Crystal  Space group  Case  Functional  Result  observed
Ga1 Rh1 Ti1 V1  F-43m, No. 216  (110) surface plane, d_slab = 10.8 Å  HSE06 hybrid DFT  calculated band gap 0.00 eV  -
Cu1 O3 S1  C2/m, No. 12  F on the O site (2-fold site), substitution level 1/18  SevenNet-l3i5+D3(BJ) (machine-learned potential)  substitutional energy -0.67 eV  -
O3 Sn1 Sr1  Cmcm, No. 63  -  r2SCAN meta-GGA  volume 13.2 Å3/atom  O3 Sn1 Sr1 (Pnma): volume = 13.13 Å³/atom (diffraction)
Cs4 K1 Rb1 Sb2  P-6m2, No. 187  neutral missing Sb atom (next to 8 Cs and 3 Rb), 32-site supercell  r2SCAN meta-GGA  average outward displacement of the defect's nearest neighbors 0.185 Å; maximum host-atom displacement 0.381 Å  -